First-principles data

We ran HSE06 hybrid DFT on cobalt(II) niobate (CoNb2O6) [P4_2/mnm] and found that its theoretical least direct gap is 3.10 eV.
We ran r2SCAN meta-GGA on Cs3Tl(SO4)2 [Pmn21] and found that its theoretical least direct gap is 5.32 eV.
When magnesium orthovanadate (Mg3V2O8) [R-3m] is calculated with HSE06 hybrid DFT, the theoretical least direct gap is 5.00 eV. Measurements on Mg3V2O8 (Cmce) find an optical gap of 3.85 eV (fundamental absorption boundary, optical absorption).
We ran r²SCANh on zinc hafnium nitride (ZnHfN2) [P3m1] and found that its theoretical least direct gap is 3.67 eV, its theoretical band gap with spin-orbit coupling is 3.28 eV, its density is 9.39 g/cm³ and its energy above competing phases is -73 meV/atom.
When CsErSe2 [R-3m] is calculated with HSE06 hybrid DFT (remark: 4f levels left out), the theoretical least direct gap is 3.37 eV and the theoretical band gap with spin-orbit coupling is 2.42 eV.
We ran r²SCANh on barium titanium niobium oxide (Ba8Ti3Nb4O24) [P-3m1] and found that its theoretical least direct gap is 3.26 eV, its theoretical band gap with spin-orbit coupling is 3.25 eV, its density is 6.24 g/cm³ and its energy above competing phases is 9 meV/atom.
We ran HSE06 hybrid DFT on Nd(C4H10O4)Cl3·6H2O [P-1] (remark: 4f levels left out) and found that its theoretical least direct gap is 6.79 eV.
We ran HSE06 hybrid DFT on M'-gadolinium orthotantalate and found that its theoretical least direct gap is 6.08 eV and its theoretical band gap with spin-orbit coupling is 5.63 eV.
When MgHg2Te3 [Cc] is calculated with HSE06 hybrid DFT, the theoretical least direct gap is 0.99 eV and the theoretical band gap with spin-orbit coupling is 0.70 eV.
We ran HSE06 hybrid DFT on ZrNbO4F [Pmma] and found that its theoretical least direct gap is 3.57 eV, its density is 4.88 g/cm³ and its energy above competing phases is 91 meV/atom.
We ran HSE06 hybrid DFT on Sr3P2O2S6 [P-3] and found that its theoretical least direct gap is 4.08 eV, its density is 3.06 g/cm³ and its energy above competing phases is 47 meV/atom.
When Na3SiTe3 [P2_1/c] is calculated with HSE06 hybrid DFT, the theoretical least direct gap is 2.76 eV and the theoretical band gap with spin-orbit coupling is 2.66 eV.
When calcium indium oxide (Ca3In2O6) [Pmc2_1] is calculated with HSE06 hybrid DFT, the theoretical least direct gap is 3.84 eV, the theoretical band gap with spin-orbit coupling is 3.84 eV, the density is 5.07 g/cm³ and the energy above competing phases is 32 meV/atom.
We ran HSE06 hybrid DFT on TlCuTiSe3 [Cmcm] and found that its theoretical least direct gap is 0.22 eV, its density is 6.77 g/cm³ and its energy above competing phases is 52 meV/atom.
When Ruddlesden-Popper Sr3Fe2O6 [I4/mmm] is calculated with HSE06 hybrid DFT, the theoretical least direct gap is 3.56 eV.
We ran HSE06 hybrid DFT on Zn2SiTe4 [I-42m] and found that its theoretical least direct gap is 2.45 eV, its theoretical band gap with spin-orbit coupling is 1.89 eV, its density is 5.14 g/cm³ and its energy above competing phases is 21 meV/atom.
When lithium niobium oxide (Li2Nb4O11) [R-3c] is calculated with r²SCANh, the theoretical least direct gap is 4.21 eV, the theoretical band gap with spin-orbit coupling is 3.92 eV, the density is 4.59 g/cm³ and the energy above competing phases is 47 meV/atom.
When cesium hydroselenide (CsSeH) [R3m] is calculated with HSE06+D3, the theoretical least direct gap is 3.76 eV, the density is 3.77 g/cm³ and the energy above competing phases is 36 meV/atom.
We ran HSE06 hybrid DFT on lithium metagallate (LiGaO2) [Pna2_1] and found that its theoretical least direct gap is 5.09 eV. In the lab, it shows a band gap of 5.6 eV (orthorhombic).
When ordered MgSe0.2S0.8 [I4/mmm] is calculated with r2SCAN meta-GGA, the theoretical least direct gap is 3.36 eV.
We ran HSE06+D3 on cesium beryllium fluoride (CsBeF3) [Pnma] and found that its theoretical least direct gap is 9.09 eV, its density is 3.69 g/cm³ and its energy above competing phases is -3 meV/atom.
When ZnTe [F-43m] is calculated with HSE06 hybrid DFT, the theoretical least direct gap is 2.32 eV and the theoretical band gap with spin-orbit coupling is 2.02 eV. In the lab, it shows a band gap of 2.26 eV.
We ran HSE06+D3 on scandium aluminum oxide (Sc3Al5O12) [Ia-3d] and found that its theoretical least direct gap is 5.97 eV, its density is 3.96 g/cm³ and its energy above competing phases is 39 meV/atom.
We ran HSE06 hybrid DFT on indium(II) selenide (InSe) [Pnnm] and found that its theoretical least direct gap is 1.88 eV. Experimentally, InSe (rhombohedral, R3m) has a smallest direct gap of 1.35 eV.
When Zn5Se4S [Imm2] is calculated with HSE06 hybrid DFT, the theoretical least direct gap is 2.57 eV. In the lab, ZnS0.2Se0.8 (P63mc) shows a band gap of 2.84 eV (nanostructure, UV-vis absorption edge).
When SrGd2Se4 [I-42d] is calculated with HSE06 hybrid DFT, the theoretical least direct gap is 2.57 eV and the theoretical band gap with spin-orbit coupling is 2.36 eV.
When gallium tin oxide (Ga2SnO4) [Ama2] is calculated with r2SCAN meta-GGA, the theoretical least direct gap is 3.53 eV.
When Mg2In2SeS4 [P-3m1] is calculated with HSE06 hybrid DFT, the theoretical least direct gap is 1.34 eV.
When potassium platinum selenide (KPt2Se3) [R-3m] is calculated with HSE06 hybrid DFT, the theoretical least direct gap is 1.57 eV.
When InGeTe3 [P-31m] is calculated with HSE06 hybrid DFT, the theoretical least direct gap is 1.04 eV.
When gallium mononitride (GaN) is calculated with HSE06 hybrid DFT, the theoretical least direct gap is 3.24 eV. Experimentally, it has a band gap of 3.39 eV (2H, direct).
We ran HSE06 hybrid DFT on Mg2GeO4 [Fd-3m] and found that its theoretical least direct gap is 5.28 eV. Experiment gives Mg2GeO4 (spinel, Fd-3m) an optical gap of 5.1 eV (film, spectroscopic ellipsometry).